Calculated properties

With LDA, we obtain for a sheet of Ga2TeSe (+4.5% uniaxial strain along a shortest lattice vector) a calculated bandgap energy of 1.13 eV.
Calculations on Sr2SnTiO6 (#87) with PBE0 yield a calculated bandgap energy of 5.43 eV.
With PBE0@PBE, we obtain for AsSbSeTe2 (#160) (remark: doubtful: the step to a band edge, which was taken from another method's bands, may not hold here) a calculated bandgap energy of 0.56 eV.
Calculations on Ba2Ag2CSe (#187) with HSE06 yield a calculated bandgap energy of 0.00 eV.
Calculations on TeBr2 (#136) with HSE06@PBE yield a calculated bandgap energy of 1.55 eV.
Calculations on Sb2MnFeO6 (#146) with SCAN (remark: not the ground state) yield a calculated bandgap energy of 0.00 eV.
With vdW-DF-cx, we obtain for W3MoS8 (#187) a calculated bandgap energy of 0.85 eV. In experiments on Mo0.25W0.75S2 (alloy, P63/mmc), the band gap is 2.27 eV (1 layer, 300 K, scanning tunnelling spectroscopy).
With PBE0, we obtain for In2Al3As4Sb (R3m) a calculated bandgap energy of 1.84 eV.